DFT results

According to PBEsol, orthorhombic Au3 Cu1 (space group Imm2) has a formation energy from the elements of 0.0 eV/atom. In the lab, Au3 Cu1 (phase not stated) shows a formation enthalpy of -16.1 kJ/mol (298 K).
According to rev-vdW-DF2, trigonal S6 Sn3 Te2 Zr1 (space group P3m1) has a formation energy from the elements of -0.6 eV/atom.
At the MACE-MPA-0 (machine-learned potential) level, tetragonal Al1 Mn2 W1 (space group P4/mmm) shows a formation energy from the elements of -0.2 eV/atom.
At the LDA level, tetragonal Cu2 In1 Mn1 Se4 (space group I-42m) (remark: doubtful: it includes the strain energy of another functional's geometry) shows a formation energy from the elements of -0.2 eV/atom.
At the optPBE-vdW level, rhombohedral Mg3 Pt2 Sn2 (space group R-3m) shows a formation energy from the elements of -0.5 eV/atom.
At the r²SCAN level, FePtCo14 (space group Amm2) shows a formation energy from the elements of 0.0 eV/atom.
According to r²SCAN, tetragonal Cr2 Ge2 Nb1 Zr1 (space group P4mm) has a formation energy from the elements of -0.3 eV/atom.
According to MACE-MPA-0 (machine-learned potential), La2Sb (space group I4/mmm) has a formation energy from the elements of -0.9 eV/atom. Experiment gives La2Sb (I4/mmm) a formation enthalpy of -293.8 kJ/mol (300 K, direct-reaction isoperibol calorimetry).